Computed values

Within SCAN, a 2D sheet of silicon phosphide (SiP) is found to have an E_vac − E_CBM of 3.9 eV.
Within DFT (PBEsol), the (11-20) surface of wurtzite SiGe (space group P63mc) (5.8 Å film, hydrogen-capped) is found to have an E_vac − E_CBM of 3.0 eV.
A sheet of GaS (space group R3m) (2 layers) was studied in HSE06@PBE, where its E_vac − E_CBM equals 3.6 eV.
Within r2SCAN meta-GGA, trigonal Ge₂Sn(112̄0) surface (space group P3̄m1, trigonal) (hydrogen-terminated film, 4.3 Å thick) is found to have an E_vac − E_CBM of 3.3 eV.
Within DFT (PBEsol), orthorhombic MgPbS₂(010) surface (space group Pmmn, orthorhombic) (film 11.4 angstroms in thickness) is found to have an E_vac − E_CBM of 3.1 eV.
Within r2SCAN meta-GGA, a 2D sheet of ordered AlTe₀.₅Se₀.₅ (remark: doubtful) is found to have an E_vac − E_CBM of 3.6 eV.
Within DFT (PBEsol), the (010) surface of GaAlB2N4 (space group Cm) (5.7 Å film) is found to have an E_vac − E_CBM of 2.9 eV.
rhombohedral SiC₃(112̄0) surface (space group R3m, rhombohedral) (film 4.2 angstroms in thickness) was studied in PBE+D3(BJ), where its E_vac − E_CBM equals 4.0 eV.
Within r2SCAN meta-GGA, rhombohedral ordered Mg₀.₅Cd₀.₅S(112̄0) surface (space group R3̄m, rhombohedral) (film 11.4 angstroms in thickness) is found to have an E_vac − E_CBM of 4.0 eV.
A (010) slab of löllingite (iron diarsenide) (film 17.6 angstroms in thickness) was studied in HSE06 hybrid DFT (remark: doubtful: the step to a band edge, which was taken from another method's bands, may not hold here), where its E_vac − E_CBM equals 4.7 eV.
ε-indium(III) sulfide(0001) surface (film 8.8 angstroms in thickness) was studied in DFT (PBE), where its E_vac − E_CBM equals 5.0 eV.
Within DFT (PBEsol), a (100) slab of monoclinic aluminium tantalate (AlTaO₄) (space group C2/m, monoclinic) (film 11.6 angstroms in thickness) is found to have an E_vac − E_CBM of 3.8 eV.
rhombohedral ordered InAs₀.₆Sb₀.₄(112̄0) surface (space group R3m, rhombohedral) (film 4.4 angstroms in thickness) was studied in PBE+D3(BJ), where its E_vac − E_CBM equals 3.6 eV.
rhombohedral InB₃P₂Sb₂(112̄0) surface (space group R3m, rhombohedral) (film 3.7 angstroms in thickness) was studied in HSE03, where its E_vac − E_CBM equals 3.8 eV.
Within r²SCAN+D3(BJ), a 2D sheet of P-gold monobromide (layer count 1) is found to have an E_vac − E_CBM of 3.2 eV.
Within rSCAN, monoclinic ordered PbSe₀.₆Te₀.₄(110) surface (space group C2/m, monoclinic) (film 8.3 angstroms in thickness) is found to have an E_vac − E_CBM of 3.7 eV.
orthorhombic In₃PSb₂(010) surface (space group Imm2, orthorhombic) (film 6.7 angstroms in thickness) was studied in DFT (PBEsol), where its E_vac − E_CBM equals 4.5 eV.
orthorhombic MgCoO₂(100) surface (space group Pmn2₁, orthorhombic) (film 6.6 angstroms in thickness) was studied in PBE+U (remark: not the ground state), where its E_vac − E_CBM equals 3.0 eV.
Within vdW-DF, the (010) surface of GaAl3S6 (space group Cm) (7.2 Å film) is found to have an E_vac − E_CBM of 4.3 eV.
Within vdW-DF, orthorhombic SnSi₂(100) surface (space group Imma, orthorhombic) (hydrogen-terminated film, 8.1 Å thick) is found to have an E_vac − E_CBM of 3.8 eV.
Within rev-vdW-DF2, a 2D sheet of trigonal Sc₂Ge₂Se₅ (space group P3̄m1, trigonal) (layer count 1) is found to have an E_vac − E_CBM of 5.1 eV.
A 2D sheet of rhombohedral cadmium(II) chloride (CdCl₂) (space group R3̄m, rhombohedral) (2 monolayers) was studied in PBE+D3(BJ), where its E_vac − E_CBM equals 4.2 eV.
A (101) slab of tetragonal bismuth oxysulfide (Bi₂O₂S) (space group I4/mmm, tetragonal) (film 10.9 angstroms in thickness) was studied in PBE+D3(BJ), where its E_vac − E_CBM equals 3.0 eV.
Within WC, a slab cut parallel to the (110) plane of barium telluride (BaTe) (thickness of about 10 Å, with substitution of the outermost Ba by Cd) is found to have an E_vac − E_CBM of 5.3 eV.
Within DFT-LDA, a (001) slab of cubic sodium thioantimonate (Na₃SbS₄) (space group I4̄3m, cubic) (film 14.2 angstroms in thickness) is found to have an E_vac − E_CBM of 4.3 eV.
A 2D sheet of gamma-indium monoselenide (layer count 1) was studied in optB88-vdW, where its E_vac − E_CBM equals 4.6 eV. As measured, InSe (layered, R3m) has an electron affinity of 4.45 eV (few layers).
tetragonal K₂Zn₆O₇(100) surface (space group P4₂/mnm, tetragonal) (film 10.8 angstroms in thickness) was studied in DFT (PBEsol), where its E_vac − E_CBM equals 4.0 eV.
Within DFT-LDA, tetragonal copper mercury iodide(101) surface (film 16.7 angstroms in thickness) is found to have an E_vac − E_CBM of 4.8 eV.
monoclinic Al₄N₃F₃(100) surface (space group C2, monoclinic) (film 16.4 angstroms in thickness) was studied in DFT (PBEsol), where its E_vac − E_CBM equals 3.2 eV.
Within DFT-LDA, the (100) surface of Na3VO4 (space group I-42m) (10.0 Å film) is found to have an E_vac − E_CBM of 2.9 eV.
A 2D sheet of tetragonal germanium(IV) sulfide (GeS₂) (space group P4₂/nmc, tetragonal) (layer count 1) was studied in DFT-LDA, where its E_vac − E_CBM equals 4.5 eV.
orthorhombic LuScAlN₃(010) surface (space group Imm2, orthorhombic) (film 6.8 angstroms in thickness) was studied in r2SCAN meta-GGA, where its E_vac − E_CBM equals 2.6 eV.